Simulation summary

We ran HSE03 on a sheet of Nb2STe2Se and found that its computed bandgap energy is 0.00 eV. We ran HSE06@PBE on a (100)-oriented surface of body-centered tetragonal zinc monoxide (11.1 Å film) (remark: doubtful: differences from other cells or methods may come from unequal k-meshes, smearings or other settings) and found that its computed bandgap energy is 2.73 eV. As measured, bulk ZnO (phase not stated) has a band gap of 3.2 eV (probably optical gap). When a slab model of the (010) surface of calcium diantimonide (CaSb2) (about 9 Å thick) is calculated with PBE+U, the computed bandgap energy is 0.00 eV. When orthorhombic GaAl2P3 (Imm2) is calculated with DFT-PBEsol, the computed bandgap energy is 1.46 eV. When triclinic Si6GeC3Sn2 (P1) is calculated with DFT-PBE, the computed bandgap energy is 0.00 eV. When SnHfSiO6 (P2) is calculated with PBE0@PBE, the computed bandgap energy is 6.03 eV. We ran DFT-PBE on trigonal CdZnSeTe (P3m1) and found that its computed bandgap energy is 0.62 eV. We ran DFT-PBEsol on a (001)-oriented surface of anatase iridium(IV) oxide (12.1 Å film) and found that its computed bandgap energy is 0.00 eV. In the lab, bulk IrO2 (rutile, P42/mnm) shows a band gap of 0 eV (metallic, no gap). We ran hybrid DFT (HSE06) on phenacite-type trigermanium tetranitride and found that its computed bandgap energy is 3.23 eV. We ran HSE06@PBE on an isolated sheet of rhombohedral indium(II) selenide (InSe) (R3m) (3 layers) and found that its computed bandgap energy is 1.38 eV. As measured, InSe (R3m) has a band gap of 1.67 eV (nanostructure, 3 layers, 300 K, Photoluminescence). When tetragonal GaBP2 (P-4m2) is calculated with DFT (r2SCAN), the computed bandgap energy is 0.59 eV. We ran DFT-PBE on monoclinic yttrium trichloride (YCl3) (C2/m) and found that its computed bandgap energy is 4.47 eV. When a (100)-oriented surface of orthorhombic HInO2 (Pmn21) (11.7 Å film) is calculated with DFT (LDA), the computed bandgap energy is 1.38 eV. Experimentally, HInO2 (Pmn21) has an optical gap of 3.7 eV (at an unstated temperature, by diffuse reflectance, on a powder). When an isolated sheet of trigonal Sn2GeSe6 (P-31m) (2 layers) is calculated with HSE06@PBE, the computed bandgap energy is 0.91 eV. We ran GLLB-SC on an isolated sheet of orthorhombic lead monoselenide (PbSe) (Cmcm) (1 layer) and found that its computed bandgap energy is 2.34 eV. As measured, bulk PbSe (phase not stated) has a band gap of 0.26 eV (298 K, direct, at L, optical absorption). When an isolated sheet of alpha-molybdenum(III) chloride (C2/m) (1 layer) is calculated with DFT (LDA) (remark: doubtful: the gap is so narrow that the bands may be crossed or inverted), the computed bandgap energy is 0.14 eV. When the (010) surface of TiPtSi (Pnma) (5.7 Å film) is calculated with hybrid DFT (HSE06), the computed bandgap energy is 0.00 eV. When a (110)-oriented surface of chalcopyrite CGSe (4.0 Å film) is calculated with DFT-PBEsol, the computed bandgap energy is 1.88 eV. Measurements on bulk CuGaSe2 (chalcopyrite, I-42d) find a band gap of 1.7 eV. We ran DFT-PBEsol on the (001) surface of Cu4TiS4 (I-42m) (15.7 Å film) and found that its computed bandgap energy is 0.92 eV. We ran DFT (r2SCAN) on InTaO4 (Cmc21) and found that its computed bandgap energy is 2.89 eV. When orthorhombic SnGe2Si5 (Amm2) is calculated with hybrid DFT (HSE06) (remark: doubtful: the step to a band edge, which was taken from another method's bands, may not hold here), the computed bandgap energy is 0.31 eV. When a (11-20)-oriented surface of rhombohedral In2PSb (R3m) (4.4 Å film) is calculated with DFT-PBEsol, the computed bandgap energy is 1.46 eV. We ran PBE0@PBE on a (010)-oriented surface of orthorhombic magnesium silicon nitride (Pna21) (6.5 Å film) and found that its computed bandgap energy is 4.68 eV. In the lab, bulk MgSiN2 (Pna21) shows a band gap of 5.6 eV (X-ray emission and absorption). We ran PBEsol0 on Na3S2O (P3) and found that its computed bandgap energy is 3.01 eV.